Simulation summary

Pd<sub>4</sub>CuIn<sub>3</sub> (space group P4/mmm), Pt<sub>Pd</sub> (8-fold site), 1 in 16
functional: DFT (r2SCAN)
a-axis lattice constant: 3.230 Å
unit cell dimension c: 12.60 Å
average bond length at the dopant site (8 nearest neighbors): 2.833 Å
relative variation of the volume per atom: 0.099 %

RuIr<sub>5</sub> (space group Cmmm), (100) face, 3.8 Å film
functional: DFT (PBEsol)
vacuum work function: 5.70 eV

AuInSn (space group F-43m), (110) face, 11.7 Å film
functional: SCAN+rVV10
remark: doubtful: it includes the strain energy of another functional's geometry
surface energy γ: 0.71 J/m^2

K2AgVS4 (space group Fddd), (010) surface, 6.4 Å film
functional: DFT (r2SCAN)
calculated min. direct gap: 1.552 eV

Sn2Se3 (space group R-3c), (0001) surface, 13.0 Å film
functional: r2SCAN+D3(BJ)
remark: doubtful: it includes the strain energy of another functional's geometry
surface energy γ: 0.16 J/m^2

4H-germanium, Mo<sub>Ge</sub> (site 2 of 2), 1 in 32
functional: hybrid DFT (HSE06)
remark: doubtful: it includes the strain energy of another functional's geometry
energy of substitution: 2.90 eV

V<sub>2</sub>MoO<sub>6</sub> (space group P4<sub>2</sub>/mnm), (101) face, 8.1 Å film
functional: WC
remark: doubtful: it includes the strain energy of another functional's geometry
surface energy γ: 1.24 J/m^2

Ba<sub>2</sub>V<sub>2</sub>Ni<sub>2</sub>AsP<sub>3</sub> (space group C2)
functional: PET-OMat-S (machine-learned potential)
Hill-averaged shear modulus G<sub>H</sub>: 32.54 GPa
E<sub>VRH</sub>: 84.37 GPa
Γ-point frequency of the computational cell's topmost phonon branch: 376.8 cm^-1
ΔE<sub>mix</sub> vs. I-4m2 BaVNiP<sub>2</sub> and I-4m2 BaVNiAs<sub>2</sub>: 1.969 meV/atom
ν (Hill average): 0.296
polycrystalline P-wave velocity: 4.528 km s⁻¹

DyAl (space group Pm-3m), (110) face, 5.0 Å film
functional: MACE-MPA-0 (machine-learned potential)
surface energy γ: 1.00 J/m^2

Ti2WCuAl8 (space group Amm2), Fe substituting for Al (next to 8 Al, 1 Cu, 2 Ti and 1 W), 1 in 24
functional: DFT (r2SCAN)
a-axis lattice constant: 8.004 Å
b-axis length: 3.840 Å
unit cell dimension c: 11.72 Å
average bond length at the dopant site (12 nearest neighbors): 2.720 Å
relative variation of the volume per atom: -0.837 %

Au<sub>4</sub>In<sub>3</sub>Sb<sub>3</sub> (space group P3m1)
functional: DFT (r2SCAN)
bulk modulus: 80 GPa

MgNi2Al (space group P4/mmm), (110) surface, 8.1 Å film
functional: DFT (PBEsol)
calculated band gap E<sub>g</sub>: 0.00 eV

MnNiSTe (space group R3m), freestanding sheet, 1 layer
functional: rVV10
remark: doubtful
vacuum work function: 4.84 eV

ordered Zr<sub>0.25</sub>Ti<sub>0.75</sub>Se<sub>2</sub> (space group R-3m), freestanding sheet, 2 layers
functional: HSE06+D3(BJ)
VBM depth below vacuum: 5.50 eV

CaIrSn, slab cut parallel to the (100) plane, about 11 Å thick (on the ordered crystal's own axes)
functional: DFT (PBEsol)
a-axis lattice constant: 4.382 Å
b-axis length: 7.051 Å
average distance from each atom to its closest neighbor: 2.713 Å
thickness between the outermost atoms: 9.395 Å

wolframite-type GaTaO4 (space group P2/c)
functional: hybrid DFT (HSE06)
calculated band gap E<sub>g</sub>: 5.15 eV
experiment: band gap 4.61 eV (powder, diffuse reflectance)

Rb<sub>2</sub>In<sub>2</sub>As<sub>2</sub>O (space group C2/m), (010) face, 6.4 Å film
functional: DFT (r2SCAN)
VBM depth below vacuum: 4.11 eV

HfNb2P (space group Cmcm)
functional: PET-OMat-S (machine-learned potential)
mean atomic volume: 17.6 Å3/atom

Sn4SbAs2 (space group I-42m)
functional: DFT (PBEsol)
single-crystal elastic constant C33: 45.42 GPa
single-crystal elastic constant C44: 1.79 GPa
ν (Hill average): 0.432

Sr<sub>2</sub>Zn<sub>4</sub>AlSn<sub>3</sub> (space group P-4m2), Na<sub>Sr</sub>, 1 in 8
functional: DFT (r2SCAN)
near-Fermi-level density of states (DOS, window half-width ≈ 0.4 eV): 0.231 states/eV per atom

Mg<sub>2</sub>Pd<sub>10</sub>AlGa<sub>3</sub> (space group Amm2)
functional: DFT (r2SCAN)
ρ: 9.439 g/cm3
average distance from each atom to its closest neighbor: 2.631 Å
a-axis lattice constant: 5.801 Å
b-axis length: 5.804 Å
unit cell dimension c: 14.10 Å
mean Al–neighbor distance (12 nearest neighbors): 2.688 Å

Sr<sub>2</sub>Pb<sub>4</sub>TeSe<sub>5</sub> (space group C2)
functional: GLLB-SC
remark: doubtful
CBM effective mass: 0.25 m_e

Ba8Au5Ag (space group I-4), neutral Ba vacancy (next to 3 Au), 28-atom cell, from the pure elements
functional: MACE-MPA-0 (machine-learned potential)
formation energy: 1.13 eV

lanthanum(III) tungstate (space group C2/c), Fe<sub>W</sub> (4-fold site), 1 in 6
functional: DFT (r2SCAN)
total spin moment per cell: 2 Bohr magnetons
maximum local spin moment: 1.320 Bohr magnetons

SrAg<sub>2</sub>GeS<sub>4</sub> (space group I222), Na<sub>Ag</sub>, 1 in 8
functional: hybrid DFT (HSE06)
a-axis lattice constant: 6.858 Å
b-axis length: 6.994 Å
unit cell dimension c: 7.668 Å
average bond length at the dopant site (5 nearest neighbors): 2.869 Å
relative variation of the volume per atom: 0.532 %

Zr<sub>3</sub>Ti<sub>4</sub>As<sub>4</sub> (space group Immm), Ge<sub>As</sub> (8-fold site), 25% Ge
functional: optB88-vdW
near-Fermi-level density of states (DOS, window half-width ≈ 0.4 eV): 0.778 states/eV per atom

plutonium oxybromide (space group P4/nmm), (100) face, 4.0 Å film
functional: hybrid DFT (HSE06)
maximum local spin moment: 4.235 Bohr magnetons

Sr2PdO4 (space group Pbam)
functional: r2SCAN+D3(BJ)-ATM
mean atomic volume: 14.1 Å3/atom

Ca4Se3 (space group R-3m), (10-11) surface, 3.5 Å film
functional: SevenNet-l3i5 (machine-learned potential)
surface energy γ: 0.45 J/m^2

SrSbO<sub>2</sub>Cl (space group Cmcm)
functional: DFT (PBEsol)
bulk modulus: 54 GPa

Pb<sub>8</sub>S<sub>4</sub>Se<sub>3</sub>Te (space group P-1), neutral Te<sub>S</sub> (site 1 of 2), 32-atom cell, from the pure elements
functional: r2SCAN+rVV10+SOC
remark: doubtful: it includes the strain energy of another functional's geometry
formation energy: 0.52 eV

BaGaAlS4 (space group P4/nbm)
functional: hybrid DFT (HSE06)
calculated band gap E<sub>g</sub>: 3.84 eV